PdPtSi4 in P4/mmm, at 15 GPa by HISS → lowest ω_opt(Γ) (< 0 if imaginary) 91.27 cm-1
ordered Ge0.75Si0.25O2 in Immm by B3LYP+SOC → theoretical direct band gap 4.709 eV
BiAl2LiO6 in R3 by r2SCAN → ε(0) 12.4
Al5C3N in P63mc, +3% biaxial strain in the (10-10) plane by HSE12s → theoretical energy band gap 1.27 eV [observed: unstrained Al5C3N (alloy, P63/mmc): band gap = 2.2 eV]